[BLYP] FeB-type lanthanum monosilicide (Pnma): a-axis length = 8.618 Å, b-axis lattice constant = 4.086 Å, unit cell dimension c = 6.160 Å; vs lab value: a = 8.392, b = 3.999, c = 6.062 Å (X-ray diffraction, on the paper's own axes)
[rev-vdW-DF2] strontianite (strontium carbonate) (Pnma): a-axis length = 5.979 Å, b-axis lattice constant = 5.127 Å, unit cell dimension c = 8.423 Å; vs lab value: a = 5.11 Å (oP20, on the paper's own axes)
[AM05] berthierite (FeS4Sb2): a-axis length = 11.040 Å, b-axis lattice constant = 3.584 Å, unit cell dimension c = 13.458 Å; vs lab value: a = 11.423, b = 3.765, c = 14.174 Å (diffraction, on the paper's own axes)
[LAK] Fe2Ge3 (P-4c2): a-axis length = 5.722 Å, unit cell dimension c = 9.228 Å; vs lab value: a = 5.599, c = 8.953 Å (single crystal, 298 K, single-crystal X-ray diffraction)
[revTPSS] olivine-type beryllium aluminate: a-axis length = 9.443 Å, b-axis lattice constant = 5.498 Å, unit cell dimension c = 4.446 Å; vs lab value: a = 9.396, b = 5.471, c = 4.424 Å (298 K, diffraction, on the paper's own axes)
[RPBE] CeOs4P12 (Im-3): a-axis length = 8.155 Å; vs lab value: a = 8.063 Å (X-ray diffraction)
[HSE06+D3] iridium triarsenide (Im-3): a-axis length = 8.383 Å; vs lab value: a = 8.467 Å
[BLYP] orthorhombic copper germanate (remark: it relaxed far from the starting structure): a-axis length = 10.131 Å, b-axis lattice constant = 3.012 Å, unit cell dimension c = 6.238 Å; vs lab value: a = 4.81, b = 8.47, c = 2.941 Å (orthorhombic uniform (undistorted) phase, 300 K, Pbmm setting, diffraction, on the paper's own axes)
[LDA] rhombohedral chromium tribromide: a-axis length = 6.181 Å, unit cell dimension c = 17.649 Å; vs lab value: a = 6.26, c = 18.2 Å (BiI3 type, rhombohedral, hexagonal axes)
[PBE] LaPt (Cmcm): a-axis length = 4.000 Å, b-axis lattice constant = 11.167 Å, unit cell dimension c = 4.578 Å; vs lab value: a = 3.974, b = 11.037, c = 4.558 Å (on the paper's own axes)
[r2SCAN] half-Heusler niobium iron antimonide: a-axis length = 5.925 Å; vs lab value: a = 5.953 Å (polycrystal, X-ray diffraction)
[r2SCAN+rVV10] AsCeRh (Pnma): a-axis length = 7.588 Å, b-axis lattice constant = 4.404 Å, unit cell dimension c = 7.150 Å; vs lab value: a = 7.535, b = 4.308, c = 7.365 Å (diffraction, on the paper's own axes)